DFT results

## InGa4P3As2 [I-4m2]
DFT-LDA results
hole mass (harmonic mean over directions): 0.134 m_e
shear modulus (Hill average): 45.60 GPa
Young's modulus (Hill average): 114.8 GPa
elastic constant C11: 149.1 GPa
elastic constant C12: 29.64 GPa

## ordered ScSe0.5S0.5 [R-3m]
HSE06 hybrid DFT results
formation energy: -1.92 eV per atom

## Sc2InYN4 [P2/m]
PET-OMat-S (machine-learned potential) results
bulk modulus: 173 GPa

## Sc2IrNi [Cmmm]
r2SCAN meta-GGA results
lattice constant a: 4.482 Å
lattice constant b: 4.486 Å
lattice constant c: 6.410 Å
density: 8.783 g/cm³
mean distance to the nearest neighbour: 2.746 Å
mean distance from Ni to its 14 nearest neighbours: 2.928 Å

## InGaAl2Sb4 [I-4]
HSE06 hybrid DFT results
lowest optical phonon at the zone centre (negative if imaginary): 57.81 cm⁻¹

## Na2LaScSeS3 [Pm], at the lattice parameters of Na2YScSeS3
r2SCAN meta-GGA results
lowest optical phonon at the zone centre (negative if imaginary): 74.10 cm⁻¹
mean electronic relative permittivity: 5.504
long-wavelength refractive index (mean over directions): 2.346

## ZrTeS4 [P2/m], +3.6% shear strain between [100] and [010]
rVV10 results
energy relative to the unstrained cell: 0.980 meV/atom
shear stress: 0.358 GPa

## AgInAl3 [I4mm]
DFT (PBEsol) results
remark: doubtful
density of states within about 0.4 eV of the Fermi level: 0.286 states/eV per atom

## K2S2O5 [P21/m]
r2SCAN meta-GGA results
volume: 17.6 Å³ per atom
observed: volume 17.50 Å³/atom (diffraction)

## WV2C2Si [P63/mmc]
PET-OMat-S (machine-learned potential) results
bulk modulus: 219 GPa

## α-VIr, under uniaxial strain of +2.4% in the [010] direction
r2SCAN meta-GGA results
longest distance from Ir to its first shell of neighbours: 3.005 Å
mean transverse strain: -0.763 %

## Li2TlAlSe4 [I-4], -2% biaxial strain in the (001) plane
HSE06 hybrid DFT results
theoretical smallest direct gap: 2.344 eV

## Y2Ag3 [I4/mmm], at the lattice parameters of Sc2Ag3
DFT-LDA results
density of states within about 0.2 eV of the Fermi level: 0.618 states/eV per atom

## MoNiCu2 [P4mm]
DFT (PBEsol) results
resistivity times mean free path, ρλ (in the basal plane): 7.137 10⁻¹⁶ Ω m²
resistivity times mean free path, ρλ (along c): 14.98 10⁻¹⁶ Ω m²
Poisson's ratio (Hill average): 0.317
longitudinal speed of sound in a polycrystal: 5.781 km/s
transverse speed of sound in a polycrystal: 2.992 km/s
elastic Debye temperature: 434.9 K

## Ni2CuAl3 [Cmmm], at 20 GPa
HISS results
volume: 10.9 Å³ per atom

## Cu3Au-type MnZn3
DFT (PBEsol) results
remark: not the ground state
density of states within about 0.2 eV of the Fermi level: 0.556 states/eV per atom
mean Fermi velocity: 4.674 10⁵ m/s
spin polarisation near the Fermi level: -15.24 %
largest spin moment on one atom: 2.608 μB
observed: MnZn3 (α): ordered moment 2.5 μB (for Mn, neutron diffraction)

## Pd2In3 [P-3m1], (0001) plane strained biaxially by -2.4%, remaining dimensions unchanged
optB86b-vdW results
density of states within about 0.2 eV of the Fermi level: 0.283 states/eV per atom

## Ba2IrNiO6 [Fm-3m], +1% isotropic strain within the (001) plane
r2SCAN+rVV10 results
magnetic moment: 0.50 μB per atom

## CrB-type niobium monoboride [Cmcm], +4.5% isotropic strain within the (010) plane
OFR2 results
density of states within about 0.2 eV of the Fermi level: 0.235 states/eV per atom
mean Fermi velocity: 5.105 10⁵ m/s
energy relative to the unstrained cell: 80.69 meV/atom
mean in-plane stress, positive in tension: 23.66 GPa

## Hf3GeO8 [I-42m]
HSE06 hybrid DFT results
lowest optical phonon at the zone centre (negative if imaginary): 85.53 cm⁻¹

## Ag2LiGaF6 [Fm-3m]
rev-vdW-DF2 results
volume: 12.0 Å³ per atom

## GaGeSb [P-3m1]
DFT (PBEsol) results
volume: 26.8 Å³ per atom

## TiCuZnIn [F-43m]
optB88-vdW results
volume: 16.1 Å³ per atom

## Hf2ZnNi3Al2 [P-4m2]
optB86b-vdW results
volume: 14.3 Å³ per atom

## Pd2Cd5Cu [Cmmm]
AM05 results
remark: doubtful: it includes the strain energy of another functional's geometry
formation energy: -0.18 eV per atom

## GaAlN2 [R-3m]
DFT-LDA results
theoretical smallest direct gap: 2.357 eV

## Na2YAgI5Br [P1]
TM results
theoretical band gap: 3.13 eV

## Ca3PBrI2 [Pm]
r2SCAN meta-GGA results
volume: 38.9 Å³ per atom

## HgI2 [Cmc21], at 2 GPa
r2SCAN+D3(BJ) results
remark: without LO-TO splitting
highest zone-center phonon: 189 cm⁻¹
observed: HgI2 (red, P42/nmc) at ambient pressure: highest zone-centre phonon 144 cm⁻¹ (single crystal, B1g mode; some weaker modes not observed, Raman)

## TiNi2Si [Fm-3m]
HSE06 hybrid DFT results
theoretical band gap: 0.00 eV

## Zr3AgZn2 [P4/mmm], -0.8% isotropic strain within the (001) plane
rev-vdW-DF2 results
density of states within about 0.2 eV of the Fermi level: 0.656 states/eV per atom

## Fe2CoGe [P4/mmm]
r2SCAN meta-GGA results
magnetic moment: 1.82 μB per atom
observed: Fe2CoGe (F-43m): saturation moment per atom 1.35 μB (polycrystal, 5 K, SQUID magnetometry at 5 T)